Calculated properties

organosilicate glass (SiCOH) with CH3/Si = 1 (Si₂₂C₂₂O₃₃H₆₆ model), reaction Si-CH3 + HF → Si-F + CH4 of one molecule with one Si-CH3 bond, at one 1.85 Å bond picked for a low transition state, with the attacked Si bonded to 2 O and 2 C, and the leaving C to 3 H and 1 Si at angles of 111°, 111° and 113° to the bond, before the molecule comes / r²SCAN+rVV10 (remark: the glass is a bond-switching model) / Bader effective charge of the Si being attacked 3.04 e / q_Bader(leaving C) -0.73 e
CH₃CH₂CHC(a) → CH₃CHCHC(a) + H(a) on the Ru(0001) facet / optB88-vdW//rev-vdW-DF2 (remark: not checked against measurements) / reaction energy with each species adsorbed separately -0.07 eV
C₂H₂* dissociation to 2 CH* on the Si termination of TaSi₂(101̄2) / harmonic transition-state theory on optB88-vdW//rev-vdW-DF2 (remark: the same calculation in rev-vdW-DF2 missed its lab check on barriers) / log10(k_f/s⁻¹) at 200 °C 5.1 / log10(k_f/s⁻¹) at 300 °C 6.6 / log10(k_f/s⁻¹) at 400 °C 7.6 / log₁₀(k_−1/s⁻¹), reverse step, per site with θ = 1 for each reacting adsorbate, T = 300 °C 1.9 / log10 of the probability of reaction per surface impingement from the gas at 300 °C 0.0
gaseous Zn(tBu)⁻, singlet, anion of: (tert-butyl)zinc / ωB97X-D3(BJ) / E_ZPE 3.212 eV
non-crystalline In–Ga–Zn oxide with [In]:[Ga]:[Zn] = 2:1:1, O atom (neighbours Ga at 1.82 Å (which has 4 O), In at 2.19 Å (6 O), In at 2.34 Å (6 O), In at 2.35 Å (5 O)), no defects, quench #4, broadening = 1 eV, energy calibrated to expt. ZnO peak / r²SCAN with half a core hole (remark: not checked against measurements; a learned potential made the glass) / O K-edge XANES peak height (absolute cross section, peak 1 of 2) 1.15 Mb / absolute height of the 2nd of 2 peaks in the oxygen K-edge absorption spectrum 0.85 Mb
α-cristobalite SiO2(101) with 4.9 single silanols per nm², C atom (in a molecule with no bond to the surface; bonded to H, 2 C and Ru; C-C 1.41 to 1.42 Å, C-Ru 2.22 Å; one of 6 alike) of intact adsorbed (benzene)(1,3-cyclohexadiene)ruthenium, coverage 0.61 per nm² / HSE06 ΔSCF on r²SCAN+rVV10 geometries (remark: not checked against measurements) / core-level C 1s binding-energy shift (relative to C bonded to H, 2 C and Ru in gaseous Ru(C6H6)(chd), 1.41, 1.42 and 2.24 Å from its heavy neighbours) 0.10 eV
gas-phase silylation Cu(iPr-amd) + SiH4 → Cu(SiH3) + HiPr-amd, HiPr-amd: N,N'-diisopropylacetamidine, iPr-amd: N,N'-diisopropylacetamidinate / transition-state theory with Eckart tunneling on PW6B95-D3(BJ)//ωB97X-D3(BJ) (remark: not checked against measurements; the pair may be trapped as a complex) / decadic logarithm of the reaction rate constant in cm³ per molecule per second at 100 °C in the high-pressure limit -13.3 / decadic logarithm of the reaction rate constant in cm³ per molecule per second at 200 °C in the high-pressure limit -13.4 / decadic logarithm of the reaction rate constant in cm³ per molecule per second at 300 °C in the high-pressure limit -13.4 / decadic logarithm of the reaction rate constant in cm³ per molecule per second at 400 °C in the high-pressure limit -13.3
3C-SiC (space group F4̄3m, cubic), Ca dopant on a C site / r2SCAN (remark: the spin is unsure) / local magnetic moment on the Ca atom in charge state +1, within its PAW sphere 0.13 Bohr magnetons / local magnetic moment on the Ca atom in charge state 0, within its PAW sphere 0.13 Bohr magnetons
amorphous InGaZnO₄, O atom (neighbours Ga at 1.81 Å (which has 4 O), Ga at 1.81 Å (4 O), In at 2.46 Å (5 O); 2.62 Å from the defect) at interstitial H (charge -1; as H on metal; nearest metals In at 1.9 Å, In at 2.0 Å, Ga at 3.2 Å, Ga at 3.3 Å and Ga at 3.4 Å) / r2SCAN (remark: not checked against measurements; a learned potential made the glass; usually not the lowest form at this charge; includes a lasting rearrangement of the glass; without the cell's charged background, about 0.2 eV higher per unit of positive charge; with the core hole its sign may differ) / initial-state ΔBE(O 1s) vs. the O mean in the defect-free film -0.04 eV / initial-state O 1s core-level binding energy shift relative to the same atom in the defect-free structure -0.37 eV
Si–N bond cleavage by aqueous OH⁻ in the silicon nitride cluster model Si(NH₂)₃-NHSi(OH)₃, 3 additional explicit water molecules, 1 M etchant, associative mechanism / ωB97M-V/C-PCM//B3LYP-D4 (remark: this method missed its lab check) / Gibbs free energy of association of the separated reactants into the reactant complex at 25 °C -4.6 kJ mol⁻¹ / Gibbs free energy of the first transition state (Si-O bond formation and H transfer) relative to the separated reactants at 25 °C 53.1 kJ mol⁻¹ / G_rel of the 1st intermediate (adduct, T = 25 °C, referenced to separated reactants) 35.0 kJ mol⁻¹ / ΔG(separated reactants → adduct Int2) at 25 °C -3.7 kJ mol⁻¹ / Gibbs free energy of TS3 (2 H transfers) relative to the separated reactants at 25 °C 27.7 kJ mol⁻¹ / Gibbs free energy change for forming the third intermediate (adduct) from the isolated reactants at 25 °C 8.7 kJ mol⁻¹
unmodified β-Si₃N₄(0001) surface, etch step CH3Cl(g) → CH3 (on 1 N) + Cl (on 1 Si) (CH3Cl breaking its C-Cl bond), simulation cell with a 1.50 nm² cross-section parallel to the surface / transition-state theory on HSE06-D3(BJ)//r²SCAN+rVV10 (remark: not checked against measurements; the surface is metastable, as it has a lower form) / log10 of the rate of passing over the activation barrier in s⁻¹ per available site, gas reactant at 1 Torr, 250 °C 2.1 / log10 of the rate of passing over the activation barrier in s⁻¹ per available site, gas reactant at 1 Torr, 600 °C 1.9 / base-10 logarithm of the forward rate constant in s⁻¹ at 25 °C, with the adsorbed state as the initial state -5.1 / base-10 logarithm of the forward rate constant in s⁻¹ at 250 °C, with the adsorbed state as the initial state 2.3 / base-10 logarithm of the forward rate constant in s⁻¹ at 600 °C, with the adsorbed state as the initial state 6.2
gas-phase ion-pair formation e⁻ + GaMeBr2 → GaBr2⁻ + CH3⁺ + e⁻ / ωB97M-V//ωB97X-D3(BJ) (remark: not checked against measurements) / reaction threshold energy from thermochemistry at 0 K 9.68 eV
gas-phase dissociation Hf(OEt)2 → Hf(OEt) + OEt / r²SCAN-D4//ωB97X-D3(BJ) (remark: not checked against measurements; a structure keeps a stray imaginary mode) / dissociation energy at 0 K 4.84 eV
gas-phase ion-pair formation e⁻ + GaMe(NCO) → GaMe⁺ + NCO⁻ + e⁻ / r²SCAN-D4//ωB97X-D3(BJ) (remark: not checked against measurements) / reaction threshold energy from thermochemistry at 0 K 7.39 eV
Si(100)-(2×1) with the dangling bond of each dimer atom saturated by H, band of the Hf-N stretch of N bonded to two C and Hf (mixed with the rock of CH3 bonded to C; skeletal bend at N bonded to two C and Hf; 3 modes per cell) at the reacting site after the step Si-H* + Hf(NEtMe)4 → Si-Hf(NEtMe)3* + HNEtMe, cell covering 1.2 square nanometres / rev-vdW-DF2 (remark: the product may have lower forms) / harmonic freq. (intensity-weighted avg.) 565 1/cm
a free-standing (011) film of 8 cation layers cut from polar orthorhombic (Pca21) ZrO2, polar axis c, with 1 × (O added as a peroxide) on each face per 38 Å² cell, faces named by its polarization as cut / HSE06 on r²SCAN+rVV10 geometries (remark: not checked against measurements; the film left that phase as it relaxed, and what it became depends on the search) / slab energy in excess of the bulk crystal and free O₂ at 0 K, divided by the total area of both surfaces 1.282 J/m2 / total energy referenced to the bulk monoclinic (P21/c) crystal and isolated O₂ molecules at T = 0 K 441.2 meV per cation / E_vac(P+ face) − E_vac(P− face) -0.01 eV
polar dissociation of an isolated GeOCl molecule to GeO⁺ and Cl⁻ by electron impact / CCSD(T)//ωB97X-D3(BJ) (remark: not checked against measurements) / reaction threshold energy from thermochemistry at 0 K 8.78 eV
Nb₃Br₈ (space group R3̄m, rhombohedral) / rev-vdW-DF2 (remark: open d shells are described poorly without a U) / V/N 25.8 Å3/atom [lab value: volume = 25.64 Å³/atom (diffraction)]
heavily doped InP (F-43m) with 3.7% substitution of P by C ([C] = 7.3×10²⁰ cm⁻³), periodically arranged neutral impurities, cell dimensions from r2SCAN+rVV10 for the undoped crystal, no spin-orbit interaction / TASK on r²SCAN geometries (remark: the same calculation in HSE06 missed its lab check) / theoretical ΔE_g on doping (host-like band edges) -0.221 eV
Nb₂N (space group P3̄1m, trigonal), Al dopant on a Nb site / RPBE on r²SCAN geometries (remark: not checked against measurements) / Al impurity formation energy, referenced to bulk Al and bulk Nb 1.23 eV
Ge-H bond cleavage in Ge(GeH₃)₂(SiH₃)-H (a cluster model of SiGe) by F⁻ in aqueous solution, 3 additional explicit water molecules, 1 M etchant, direct pathway without adduct formation / PBE0-D3(BJ)/SMD//B3LYP-D4 (remark: this method missed its lab check) / Gibbs free energy of association of the separated reactants into the reactant complex at 25 °C 33.0 kJ mol⁻¹ / ΔG‡ vs. separated reactants (Ge–F formation, Ge–H cleavage, H transfer, 25 °C) 168.0 kJ mol⁻¹ / ΔG(separated reactants → product complex) at 25 °C 83.1 kJ mol⁻¹
clean m-HfO₂(1̄11) surface with an adsorbed Bi_5 cluster, unreacted on the surface / r²SCAN+rVV10 (remark: this method missed its lab check) / energy of the heaped or upright form less the flat-lying form -0.39 eV
C interstitial at the asymmetric Σ33 (2̄ 1̄3 5)/(3̄ 3̄ 2) grain boundary in bcc Mo (misorientation angle 33.6°), rank 32 among 76 sites, lowest MLIP energy first, solute density 0.72 nm⁻² / r2SCAN / closest C-Mo approach 2.05 angstrom / carbon solute charge by Bader partitioning -1.52 e / Voronoi volume of the C solute 10.2 Å3
NbC (space group Fm3̄m, cubic), interstitial Mo / PBEsol on r²SCAN geometries (remark: not checked against measurements; the ideal crystal is unstable in this method) / heat of solution of Mo from bulk molybdenum 9.59 eV
amorphous WO₃ with 4.1 × 10¹⁴ OH/cm² (model of W native oxide), reaction C4H9S* + H2 → BuSH + H* at a full inhibitor layer of butanethiol (bound by BuSH + OH* → C4H9S* + H2O; 4.1 per nm²), in-plane cell area 1.46 nm², pressure of the gas 10 Pa / transition-state theory on HSE06-D3(BJ)//r²SCAN+rVV10 (remark: r2SCAN+rVV10 missed its lab check on layers' densities and losses; one patch of a glass that a learned potential made; the loss may only thin the layer) / log10 of the site-normalised net rate (s⁻¹) at 150 °C, parallel reactions not considered -13.4 / log10 of the site-normalised net rate (s⁻¹) at 250 °C, parallel reactions not considered -10.4 / log10 of the site-normalised net rate (s⁻¹) at 350 °C, parallel reactions not considered -8.4 / log10 of the site-normalised net rate (s⁻¹) at 450 °C, parallel reactions not considered -6.9
O₂ on Cl-precovered Rh(111) (6.0 Cl/nm²), 1.01 nm² of surface per periodic cell / r²SCAN+rVV10//rev-vdW-DF2 (remark: the same calculation in rev-vdW-DF2 missed its lab check on clean surfaces; the slab's lower magnetic state isn't used) / adsorbate binding energy (negative = attractive) -1.17 eV
MoSi₂ (space group I4/mmm, tetragonal), Zn dopant on a Si site / PBEsol on r²SCAN geometries (remark: not checked against measurements; may not be converged with the cell's size) / Zn impurity formation energy, referenced to bulk Zn and bulk Si 1.08 eV
a-Al₃O₃N, reaction Al-N + H2O → Al-OH + H-N of one molecule with one Al-N bond, local environment of one typical 1.82 Å bond: 2 O and 2 N around the attacked Al, 4 Al around the leaving N, whose remaining bonds make 106°, 115° and 127° with that bond / r²SCAN+rVV10 (remark: this method missed its lab check on reaction energies; a learned potential made the glass; other bonds change too; the search is unsure in glasses with a metal; the attacked bond doesn't fully break) / ΔG_r (T = 25 °C, p_i = 1 bar for every gas) 0.65 eV / ΔG_r (T = 400 °C, p_i = 1 bar for every gas) 1.33 eV / ΔG_r (T = 900 °C, p_i = 1 bar for every gas) 2.23 eV
reaction Ni(CH2CHCH2)Cp(g) + 13/5 Al(C2H5)3(g) → NiAl(s) + 8/5 Al(C2H5)2Cp(g) + 23/5 C2H4(g) + 33/10 H2(g) / ωB97M-V with measured sublimation enthalpies and rev-vdW-DF2's formation energy of the solid (remark: this method missed its lab check) / reaction enthalpy at 298 K 1.01 eV
t-Hf₀.₅Zr₀.₅O₂ (001) slab in vacuum (P42/nmc, 2 cation layers), Miller indices refer to a 3.6 × 3.6 × 5.2 Å cell, alternating Hf and Zr planes, clean surfaces, symmetry-constrained / one-shot HSE06 on r²SCAN+rVV10 orbitals and geometries (remark: not checked against measurements; keeps its phase only while its symmetry is held; the k-mesh can miss a band edge) / ionization energy averaged over both surfaces 8.32 eV / electron affinity E_vac − E_C (avg. of both sides) 2.77 eV / theoretical band-gap energy (counting any surface states) 5.55 eV
the gas-phase dissociation Zr(NMe2)4⁻ → Zr(NMe2)3⁻ + NMe2 / ωB97M-V//ωB97X-D3(BJ) (remark: not checked against measurements; the ion is at best metastable) / energy change on dissociation at 0 K 3.32 eV
W₂CoB₂ (space group Immm, orthorhombic), (010) surface orientation, [100] transport direction, no grain boundaries, purely diffuse surface scattering / r²SCAN + a Boltzmann size-effect model (remark: not checked against measurements; its bulk resistivity comes from a calculation that missed its lab check) / electrical resistivity at T = 295 K for a square cross-section interconnect line with 5 nm width 38.4 micro-ohm cm / electrical resistivity at T = 295 K for a square cross-section interconnect line with 10 nm width 27.9 micro-ohm cm / electrical resistivity at T = 295 K for a square cross-section interconnect line with 20 nm width 22.7 micro-ohm cm